DFT results

RbGaCl3 (C2/m); PET-OMat-S (machine-learned potential); volume per atom 35.3 A^3/atom
F1 Ir1 S1 (No. 160); rVV10; volume per atom 16.4 A^3/atom
FeB (P-6m2); SCAN; volume per atom 8.0 A^3/atom [experimental value: FeB (Pnma): volume 8.23 Å³/atom (300 K, diffraction)]
Mg$_6$InSn intermetallic (No. 187); AM05; volume per atom 22.2 A^3/atom
Ge1 Ir1 Pd1 Si1 (No. 31); r2SCAN meta-GGA; volume per atom 15.1 A^3/atom
Sc2Co3Ga (R-3m), +0.5% uniaxial strain along [1-100]; r2SCAN meta-GGA; volume per atom 13.9 A^3/atom
strontium lead oxide Sr$_3$PbO$_4$ (No. 38); r2SCAN+rVV10; volume per atom 17.2 A^3/atom
barium lead selenide BaPbSe$_2$ (No. 123); PET-OMat-S (machine-learned potential); volume per atom 33.8 A^3/atom
B4 In1 P4 Sb1 (No. 82); r2SCAN meta-GGA; volume per atom 15.0 A^3/atom
cadmium yttrium scandium carbide CdY$_2$ScC (No. 123); PET-MAD-S 1.6 (machine-learned potential); volume per atom 21.9 A^3/atom
WNi$_3$Cu$_2$ intermetallic (No. 123); r2SCAN meta-GGA; volume per atom 11.7 A^3/atom
Al1 As2 Ga2 In1 P2 (No. 8); TM; volume per atom 22.5 A^3/atom
scandium telluride Sc$_4$Te$_3$ (No. 166); DFT-LDA; volume per atom 24.3 A^3/atom
Cl5 Cr1 F1 W1 (No. 1); DFT (PBEsol) (remark: not the ground state); volume per atom 19.7 A^3/atom
AuBe5-type ZrNi5 (F-43m); DFT (PBEsol); volume per atom 12.0 A^3/atom
Zr2N (P-3m1); HSEsol; volume per atom 16.0 A^3/atom